Compound  Symmetry  Case  experiment  Functional  Computed energy band gap [eV]
Ti2P  No. 189  -  -  AM05  0.00
Sc4ZnPb  No. 187  -  -  DFT (PBEsol)  0.00
Ag2SiF6  No. 225  -  -  GW (G0W0@PBE)  5.53
β-Ge3N4  No. 176  ε_biax = +2% in the (0001) plane, all other strains zero  -  r2SCAN+D3(BJ)  1.68
CdSiAs2  I-42d  on the lattice of ZnSiAs2  unstrained CdSiAs2 (I-42d): band gap 1.6 eV  HSE06@PBE  1.88
Ta2O5  No. 59  uniaxial [001] strain of +1.5%  unstrained Ta2O5 (phase not stated): band gap 4.0 eV (approximate)  HSE06@PBE  4.22
Cu2AlGaO4  No. 164  (10-10) biaxial strain, ε = -2.4%  unstrained CuAl0.5Ga0.5O2 (alloy, R-3m): band gap 2.84 eV (optical absorption)  GW (G0W0@PBE)  2.62
cubic perovskite SrNbO3  No. 221  ε_biax = +2.4% in the (001) plane, all other strains zero  -  DFT (PBE)  0.00